Calculated properties

Calculations on NaTl3V2O6F2 (P-3m1) with r2SCAN+rVV10 yield a magnetic moment of 0.00 μB per atom.

With r2SCAN+U with spin-orbit coupling, we obtain for yttrium orthochromite (YCrO3) (Pnma) a magnetic canting angle θ of 1.60 ° and a weak ferromagnetic moment per magnetic atom of 0.081 μ_B.

Experiment gives MgFe2O4 (Fd-3m) a saturation magnetisation of 0.14 T (298 K). Experiment gives MgFe2O4 (spinel, Fd-3m) an ordered moment of 2.48 μB (for Fe, Fe3+ on octahedral B site, 14 mol% Mg on A sites, neutron diffraction). Calculations on magnesium ferrite (MgFe2O4) (Cmcm) with r2SCAN+rVV10 yield a highest magnetic moment on any atom of 3.76 μ_B, a saturation magnetic polarisation Js of 0.00 T and a lowest energy among non-FM spin configurations, referenced to FM of -163 meV per magnetic atom.

With r2SCAN meta-GGA, we obtain for AgAu2In2 (P-3m1) a magnetic moment of 0.00 μB per atom.

With DFT (PBE), we obtain for Sc2WB6 (P6/mmm) a ΔHf of -0.78 eV/atom.

With HSE06 with spin-orbit coupling, we obtain for LiPbH3 (Pm-3m) a HSE06 band gap reduction due to spin-orbit coupling of 0.09 eV.

In the lab, BeCl2 (Ibam) shows a volume of 22.58 Å³/atom (diffraction). With DFT (PBE), we obtain for beryllium dichloride (BeCl2) (Fdd2) (ISPIN = 1) an average volume per atom of 25.6 Å³/atom.

Calculations on Th2RhBi2 (Pn-3m) with r2SCAN+D4 yield a magnetic moment of 0.00 μB per atom.

In experiments on NiO (Fm-3m), the density is 6.69 g/cm³ (293 K). With r2SCAN+U, we obtain for rock-salt nickel monoxide a ρ_calc of 6.78 g/cm^3.

With r2SCAN meta-GGA, we obtain for ScIrPt2 (P4/mmm) a magnetic moment of 0.00 μB per atom.

With PBEsol+DMFT at 600 K with a fixed double counting, paramagnetic, we obtain for HfFe4P2 (P4_2/mnm) (double counting: fixed, kelvin: 600) an energy gap from paramagnetic DMFT of 0.0 eV, a largest long-time local moment (z component, paramagnetic DMFT) of 0.8 μ_B and a maximum DMFT instantaneous local moment √⟨m_z²⟩ of 1.94 μ_B.

Calculations on CaNi4Ge3 (P4/mmm) with r2SCAN meta-GGA yield a magnetic moment of 0.00 μB per atom.

With r2SCAN+rVV10, we obtain for Sc2AlC2Cl (R3m) an average volume per atom of 14.3 Å³/atom.

With r2SCAN meta-GGA, we obtain for CdCrO3(SO4) (P-1) a ΔHf of -1.56 eV/atom.

Calculations on CsPd2As2 (P4/mmm) with r2SCAN meta-GGA yield a ΔHf of -0.44 eV/atom.

With r2SCAN+rVV10, we obtain for SrZnSb2 (P4/nmm) a magnetic moment of 0.00 μB per atom.

Calculations on PdBrF (Pmmn) with r2SCAN+rVV10 yield an average volume per atom of 20.4 Å³/atom.

With DD-RSH-CAM with spin-orbit coupling, we obtain for ZnAl3TiN5 (R3m) a computed band gap Eg of 2.93 eV.

Calculations on hexagonal nickel monotelluride (double counting: fixed, kelvin: 600) with PBEsol+DMFT at 600 K with a fixed double counting yield a magnetic-ion character at the poorer band edge in DMFT, set to 0 if gapless or if a wide band determines the gap of 0.0 %.

With r2SCAN+U, we obtain for ZnNi2O4 (I41/amd) a computed min. direct gap of 0.46 eV.

In experiments on La2CuO4 (Cmce), the ordered moment is 0.5 μB (for Cu, neutron diffraction). Calculations on La2CuO4 (P6/mmm) with r2SCAN meta-GGA yield a highest magnetic moment on any atom of 0.54 μ_B, a saturation magnetic polarisation Js of 0.10 T, a spin polarization ratio at the Fermi energy (absolute value) of 100 % and a lowest energy among non-FM spin configurations, referenced to FM of 6 meV per magnetic atom.

With vdW-DF3-opt2, we obtain for Sr3CdCl8 (R-3m) a computed band gap Eg of 2.80 eV.

With r2SCAN meta-GGA, we obtain for CaCu4Ga (P-6m2) a computed band gap Eg of 0.00 eV.

With r2SCAN meta-GGA, we obtain for LiEu2CuSb2 (Pmmn) a shear modulus of 33.7 GPa and a Young's modulus (Y) of 80 GPa.